Crystal	Symmetry	System	Method	Remark	Result	lab value
rutile-type CoF₂	-	Al_Co, (001)-oriented, in-plane biaxial strain of -1.6%, 1 of 8 sites doped	GGA-PBEsol	-	calculated widest gap near the Fermi level 0.248 eV; calculated gap between filled and empty levels 0.000 eV	-
AgHF₂(10-10) surface	R-3m	6.7 Å thick layer	PBE+D4	-	ionization potential 6.48 eV	-
BiSbSTe₂	-	two-dimensional crystal	GGA-PBEsol	doubtful	electron affinity 5.07 eV	-
MgMn₆Sn₃Ge₃	P-6m2	-	WC	-	density of states within about 0.4 eV of the Fermi level 0.602 states/eV per atom; spin polarisation near the Fermi level -15.80 %; largest spin moment on one atom 2.369 μB	-
Sb2AsS2	C2/m	neutral Sb vacancy (5-fold site), 30-atom cell, from the pure elements	MACE-MPA-0 (machine-learned potential)	doubtful: it includes the strain energy of another functional's geometry	defect formation energy 0.59 eV	-
Li₃Al₂	R-3m	Zn_Al, x_Zn = 25%	GGA-PBEsol	-	lattice constant a 4.398 Å; lattice constant c 13.89 Å; mean distance from the doped site to its 14 nearest neighbours 2.888 Å; change in volume per atom -2.236 %	-
full-Heusler Co₂FeAl	-	-	GGA-PBEsol	-	density of states within about 0.4 eV of the Fermi level 0.448 states/eV per atom; largest spin moment on one atom 2.693 μB	CoFe0.5Al0.5 (Pm-3m): ordered moment 2.68 μB (film, 10 nm, for Fe, 300 K, XMCD sum rules)
ordered In₀.₅Ga₀.₅AlO₃	R3	neutral Ga_In, 40 atoms per supercell, pure elements as reference	PBEsol+D3(BJ)	doubtful: it includes the strain energy of another functional's geometry	defect formation energy -0.52 eV	-
RhCuAl4	I422	Mn substituting for Rh, 1 in 4	RPBE	-	density of states within about 0.4 eV of the Fermi level 0.451 states/eV per atom; spin polarisation near the Fermi level -4.23 %; net spin moment of the cell 2.246 μB; largest spin moment on one atom 2.207 μB	-
TaW	P2/m	-	r²SCAN	-	lattice constant a 2.811 Å; lattice constant b 4.569 Å; lattice constant c 10.51 Å	-
CsRbSnBr₃I₃	C2	-	GGA-PBE	doubtful	hole mass (harmonic mean over directions) 0.662 m_e	-
TaNbO₅	Pmc2₁	N_O (site 1 of 5), x_N = 5%	GGA-PBE	-	net spin moment of the cell 1 μB; largest spin moment on one atom 0.582 μB	-
ZrTi2N3	C2/m	(100) surface, 19.6 Å film	GGA-PBEsol	-	work function 2.57 eV	-
anti-K2NiF4-type Sr₄Sb₂O(100) surface	-	4.9 Å thick layer	MACE-MPA-0 (machine-learned potential)	-	surface energy 0.56 J/m²	-
ordered Ga₀.₈Al₀.₂Sb	R3m	-	SevenNet-l3i5+D3(BJ) (machine-learned potential)	-	elastic constant C44 14.73 GPa	-
γ-SnF₂(001) surface	-	12.4 Å thick layer	MS2	doubtful: it includes the strain energy of another functional's geometry	surface energy 0.09 J/m²	-
Au₅Ag(110) surface	C2/m	8.2 Å thick layer	GGA-PBE	-	work function 4.89 eV	-
AlN	-	two-dimensional crystal	LAK	-	electron affinity 2.31 eV	-
thortveitite-type Sc₂Si₂O₇(110) surface	-	15.2 Å thick layer	WC	doubtful: it includes the strain energy of another functional's geometry	surface energy 1.07 J/m²	-
2H-ScCuO2	P63/mmc	-	GGA-PBEsol	-	lattice constant a 3.203 Å; lattice constant c 11.28 Å	a = 3.219, c = 11.404 Å (300 K, diffraction)
Ge₃C	P-6m2	-	PET-OMat-S (machine-learned potential)	-	volume 18.1 Å³ per atom	-
hexagonal PdTe	-	neutral Pdᵢ, 32-site supercell	r²SCAN	-	density of states within about 0.4 eV of the Fermi level 0.483 states/eV per atom	-
2H ε-GaSe	-	two-dimensional crystal, 3 monolayers	PBE+D3(BJ)	-	ionization potential 5.28 eV	GaSe (P-6m2): ionisation energy 5.4 eV (ultraviolet photoemission in ultrahigh vacuum)
Fe₂P	P4/nmm	Mn_Fe (13-fold site), x_Mn = 12.5%	GGA-PBE	-	density of states within about 0.4 eV of the Fermi level 0.965 states/eV per atom; spin polarisation near the Fermi level -54.04 %; net spin moment of the cell 12.17 μB; largest spin moment on one atom 2.434 μB	-